First-principles data

[PBE] tetragonal CaWO4(001) surface, film thickness 5.8 Å: mean nearest-neighbor separation = 1.890 Å, z_max − z_min of the slab's atomic positions = 4.739 Å, shortest interatomic distance = 1.778 Å
[PBE] W2MoSi6 [C222, orthorhombic]: cell parameter a = 4.613 Å, unit cell dimension b = 7.998 Å, unit-cell edge length c = 6.632 Å, mass density = 8.580 g/cc, mean nearest-neighbor separation = 2.572 Å, shortest interatomic distance = 2.565 Å
[LDA] Ta5Si3 [Fmmm], neutral Ta vacancy (4-fold site), 32-atom cell: mean density of states in a window of roughly ±0.4 eV centred on EF = 0.367 states/eV per atom
[r²SCAN] Co3NiSi4 [R3, rhombohedral], substitutional Pt impurity at the Ni site, 1 out of 4: mean density of states in a window of roughly ±0.4 eV centred on EF = 0.332 states/eV per atom
[LDA] IrTe2 [P-3m1, trigonal], two-dimensional (2D) nanosheet, thickness of 2 layers: mean density of states in a window of roughly ±0.2 eV centred on EF = 0.696 states/eV per atom
[PBE] CaAl2SnO6 [R-3] (remark: doubtful): mh* (harmonic average over directions) = 2.556 m₀
[r²SCAN] ZrTiSi4 [Amm2]: mean density of states in a window of roughly ±0.4 eV centred on EF = 0.260 states/eV per atom
[LAK] Mn2Fe4CoNi [P4mm]: magnetic moment = 2.61 μ_B/atom
[PBE+D3(BJ)] CdI2-type MgI2, two-dimensional (2D) nanosheet, thickness of 3 layers: electron affinity (EA) = 2.73 eV
[PBEsol] ordered Ge0.875Sn0.125 [P3m1, trigonal], neutral vacancy on the Sn sublattice, +3% biaxial (0001) strain, 32-atom supercell, Sn-rich conditions: formation energy = 2.18 eV
[LDA] ordered Hg0.5Zn0.5Se0.5Te0.5(11-20) surface [P3m1, trigonal], film thickness 6.4 Å: electron affinity (EA) = 3.70 eV
[PBE] PtSn4 [Ccce, orthorhombic]: cell parameter a = 6.538 Å, unit cell dimension b = 11.59 Å, unit-cell edge length c = 6.532 Å [observed: a = 6.426, b = 11.381, c = 6.397 Å (diffraction, on the paper's own axes)]
[PBE] C11b Cr2Al(100) surface [I4/mmm, tetragonal], film thickness 8.9 Å (remark: doubtful): workfunction = 3.94 eV
[MACE-MPA-0 (machine-learned potential)] LiZrNbCu(010) surface [Pmm2, orthorhombic], film thickness 15.2 Å: surface energy per unit area = 1.20 J m⁻²
[HSE06@PBE] PbO [Pmn21, orthorhombic], two-dimensional (2D) nanosheet, 1L nanosheet: E_vac − E_VBM = 5.43 eV
[PBE+SOC] CsCl-type RuAl(110) surface, film thickness 8.5 Å: mean density of states in a window of roughly ±0.2 eV centred on EF = 0.877 states/eV per atom
[PBEsol] TaInS2 [P3m1, trigonal], substitutional P impurity at the S site, 1 out of 18: cell parameter a = 3.276 Å, unit-cell edge length c = 8.640 Å, average nearest-neighbor distance at the 3-coordinate dopant site = 2.468 Å, relative change in volume per atom = -0.647 %
[BLYP] PtPdNi2SiGe3 [Pm, monoclinic]: formation energy per atom = -0.24 eV/atom
[PBEsol+D3(BJ)] Ti2O3(0001) surface [R-3c, rhombohedral], film thickness 9.2 Å: workfunction = 3.19 eV [observed: Ti2O3 (R-3c): work function 3.9 eV (single crystal, (10-12) face, UHV cleaved)]
[PBE] SrSc2HfGe2 [I4mm]: formation energy per atom = -0.39 eV/atom
[PET-OMat-S (machine-learned potential)] Ge2SbInS5 [P3m1, trigonal] (remark: doubtful: it includes the strain energy of another functional's geometry): formation energy per atom = -0.30 eV/atom
[PBEsol] ordered GeS0.25Se0.75, two-dimensional (2D) nanosheet: computed Eg = 0.92 eV
[PBEsol] In2O3 [C2/m, monoclinic]: cell parameter a = 12.12 Å, unit cell dimension b = 3.314 Å, unit-cell edge length c = 6.864 Å, mass density = 6.970 g/cc, mean nearest-neighbor separation = 2.090 Å, β (conventional cell) = 106.3 degrees [observed: In2O3 (cubic Tl2O3 type, Ia-3): density 7.14 g/cm³]
[AM05] MnCdV2O7 [C2, monoclinic] (remark: not the ground state): volume = 13.0 Å³/atom